Calculated properties

crystal; symmetry; system; theory; remark; result; experimental value
Nb3SnO6 (niobium tin oxide); P6322; -; HSE06 hybrid DFT; -; theoretical energy band gap 0.0 eV; -
HfMoN2; P-6m2; -0.75% biaxial strain in the (10-10) plane; DFT (PBEsol); -; "DOS near E_F (about ±0.2 eV) 0.367 states/eV per atom; strain energy 1.997 meV/atom; average in-plane stress (σ_xx + σ_yy)/2 (tensile > 0) -3.656 GPa"; -
Ta5Cu3; P4/mmm; -; SCAN; -; DOS near E_F (about ±0.2 eV) 0.706 states/eV per atom; -
TiW3 intermetallic; Immm; -; EAM (force field); -; V/N 16 Å³ per atom; -
C6H14Cl4CoP2; P21/c; -; SevenNet-0+D3(BJ) (machine-learned potential); -; "Voigt–Reuss–Hill shear modulus 6.46 GPa; polycrystalline Young's modulus (Hill) 17.04 GPa; Hill-averaged Poisson ratio 0.318"; -
NbCu7 intermetallic; Fm-3m; in the unit cell of CrCu7; DFT-LDA; -; DOS near E_F (about ±0.2 eV) 0.982 states/eV per atom; -
Zr6CuSn intermetallic; Pm-3; uniaxial strain ∥ [111]: +1%; r2SCAN meta-GGA; -; V/N 21 Å³ per atom; -
alpha-CF4; C2/c; at 1 GPa; r²SCAN+D3(BJ); -; V/N 11 Å³ per atom; CF4 (C2/c) at ambient pressure: volume = 13.28 Å³/atom (diffraction)
anatase hafnia; -; -; r2SCAN meta-GGA; -; V/N 14 Å³ per atom; HfO2 (P21/c): volume = 11.53 Å³/atom (diffraction)
Hf4Fe4Cu2Rh2AlIn3; Fmm2; -; CHGNet 0.3.0 (machine-learned potential); -; V/N 16 Å³ per atom; -
MnGaGe (manganese gallium germanide); P4/nmm; -2% (001) biaxial strain; r2SCAN meta-GGA; -; "DOS near E_F (about ±0.2 eV) 0.340 states/eV per atom; spin polarization near the Fermi level 52.03 %; maximum site-projected spin moment 2.507 μB"; unstrained MnGaGe (Cu2Sb type, P4/nmm): ordered moment = 1.66 μB (for Mn, M(I) site)
Co6GaAl5; Cmmm; -; SevenNet-0 (machine-learned potential); -; E_form -0.6 eV/atom; -
Fe2BC; P-6m2; in the unit cell of Ru2BC; DFT (PBEsol); -; theoretical energy band gap 0.0 eV; -
CdWN2; P63/mmc; -; HSE06 hybrid DFT; -; "C33 380.6 GPa; C44 49.55 GPa; Hill-averaged Poisson ratio 0.321; speed of sound (longitudinal, polycrystalline) 5.600 km/s; transverse acoustic velocity v_T in polycrystalline form 2.877 km/s; θ_D from the mean sound velocity 429.6 K"; -
Ba3SnO4; Pmm2; -; DFT (PBEsol); without LO-TO splitting; ω_max(Γ) 427 cm^-1; -
Rb3KCu2Sb2; Pm; -1.2% uniaxial strain along [100]; DD-RSH-CAM; -; theoretical E_g^dir 2.072 eV; -
La8As2Te4SeS; C2/m; -; DFT (PBEsol); -; V/N 30 Å³ per atom; -
La2NiAs (lanthanum nickel arsenide); Pnma; -; optB88-vdW; -; DOS near E_F (about ±0.4 eV) 0.776 states/eV per atom; -
Co2Al3 intermetallic; P-3m1; +1% (11-20) biaxial strain; MEAM (force field); -; "strain energy 2.380 meV/atom; average in-plane stress (σ_xx + σ_yy)/2 (tensile > 0) 2.706 GPa"; -
Sc2FeZn4Ge2 (scandium iron zinc germanide); I4/mmm; -; r2SCAN meta-GGA; -; theoretical energy band gap 0.0 eV; -
KAlBiH (potassium aluminum bismuth hydride); P3m1; -; vdW-DF3-opt1; -; theoretical E_g^dir 0.653 eV; -
PtMn7 intermetallic; P-6m2; -; DFT (PBEsol); -; E_form -0.1 eV/atom; -
NaLi2Ba3SbBi2; Cm; -; SevenNet-l3i5 (machine-learned potential); -; V/N 35 Å³ per atom; -
InGaBi2 intermetallic; C2/m; +2.4% (001) biaxial strain; HSE06 hybrid DFT; -; theoretical energy band gap 0.0 eV; -